Formula, Space group, Case, Functional, Remark, Result, experiment
orthorhombic cesium lead bromide, No. 62, (010) in-plane biaxial strain of -0.5%, HSE06@PBE, -, calculated smallest direct gap 3.776 eV, -
hexagonal SnPbSeTe, No. 186, -, LC-ωPBE, -, calculated smallest direct gap 5.011 eV, -
Ba2BiTaO6, C2/m, -0.75% uniaxial strain along [001], GGA-PBEsol, -, calculated smallest direct gap 2.452 eV, "Ba2BiTaO6 (R-3): band gap = 3.2 eV (film, 40 nm, optical absorption)"
cinnabar-type mercury(II) oxide, -, (101̄0) in-plane biaxial strain of +0.75%, DSH, -, calculated smallest direct gap 3.445 eV, -
Cd4ZnS5, R3m, +2.4% biaxial strain in the (0001) plane, mBJ, -, calculated smallest direct gap 2.595 eV, -
monoclinic C₇H₃IN₄, No. 4, at 4.5 gigapascals, HISS, -, calculated smallest direct gap 3.467 eV; hole mass (harmonic mean over directions) 1.157 m_e, -
monoclinic Sr₅N₂Se₂, No. 12, (001) in-plane biaxial strain of +3%, HSE, -, "calculated smallest direct gap 1.668 eV; hole mass (harmonic mean over directions) 1.622 m_e; energy relative to the unstrained cell 14.69 meV/atom; mean in-plane stress, positive in tension 2.910 GPa", -
rhombohedral Al₂NP, No. 160, at 8 gigapascals, LC-ωPBE, doubtful, calculated smallest direct gap 5.323 eV, -
orthorhombic Nb₂MgS₄, No. 58, -, HSE, -, calculated smallest direct gap 1.418 eV, -
orthorhombic MoY₂O₆, No. 68, -, HSE, -, calculated smallest direct gap 3.729 eV, -
monoclinic C₅H₄N₂O₂, No. 11, at 2 gigapascals, HSE06+D3(BJ), -, calculated smallest direct gap 4.292 eV, -
cubic TiO₂ (titanium dioxide), No. 227, -, HSE, -, calculated smallest direct gap 5.007 eV; shear modulus (Hill average) 19.35 GPa; Young's modulus (Hill average) 54.65 GPa; Poisson's ratio (Hill average) 0.412; longitudinal speed of sound in a polycrystal 8.379 km/s; transverse speed of sound in a polycrystal 3.236 km/s, "TiO2 (P42/mnm): longitudinal speed of sound = 9.26 km/s (Voigt-Reuss-Hill average of measured elastic constants); TiO2 (anatase, I41/amd): smallest direct gap = 3.5 eV; TiO2 (phase not stated): shear modulus = 113.54 GPa (single crystal, 298 K); TiO2 (rutile, P42/mnm): Poisson's ratio = 0.28, transverse speed of sound = 5.04 km/s; TiO2 (tetragonal): Young's modulus = 280 GPa"
orthorhombic ordered In₀.₂₅Al₀.₇₅P, No. 38, (100) in-plane biaxial strain of -2%, GW (G₀W₀@LDA), -, calculated smallest direct gap 2.086 eV, -
chalcostibite copper antimony disulfide, No. 62, at 1.5 gigapascals, HSE, -, calculated smallest direct gap 1.795 eV, "CuSbS2 (Pnma) at ambient pressure: smallest direct gap = 1.6 eV (300 K, optical absorption)"
cubic BiAlPb₂O₆, No. 225, same cell size and shape as Ba₂AlBiO₆, SCAN0, -, calculated smallest direct gap 2.346 eV, -
tetragonal ordered Hf₀.₅Zr₀.₅O₂, No. 88, "(001) biaxial strain, ε_∥ = +1%, ε_⊥ = 0", LDA, -, calculated smallest direct gap 4.129 eV, -
ZnInGaSe2Te2, C2, -, HSE03, -, calculated smallest direct gap 1.552 eV; hole mass (harmonic mean over directions) 0.248 m_e, -
rhombohedral ordered Bi₂Se₁.₅Te₁.₅, No. 160, "uniaxial ε_[112̄0] = +2.4%, ε_⊥ = 0", HSE06+D3, -, "calculated smallest direct gap 0.629 eV; energy relative to the unstrained cell 4.202 meV/atom; uniaxial stress, positive in tension 1.749 GPa", -
rhombohedral Rh₃CoSb₄S₄, No. 146, same cell size and shape as CoRh₃As₄S₄, r²SCAN, -, calculated smallest direct gap 1.312 eV, -
triclinic C₆H₁₀INO₂, No. 2, at 4 gigapascals, DD-r²SCANH, -, calculated smallest direct gap 6.314 eV, -
triclinic C₂₀H₁₄P₂O₂, No. 2, -, HSE06+D3(BJ), -, calculated smallest direct gap 2.039 eV, -
yttrium orthoaluminate perovskite, -, (100) in-plane biaxial strain of +1%, HSE, -, calculated smallest direct gap 7.274 eV, -
tetragonal In₂Sr₃O₆, No. 139, -, HSE, -, calculated smallest direct gap 3.191 eV; median energy of the optical transitions 9.834 eV, -
monoclinic CsCN₅O₂, No. 9, same cell size and shape as RbCN₅O₂, HSE, -, calculated smallest direct gap 4.444 eV, -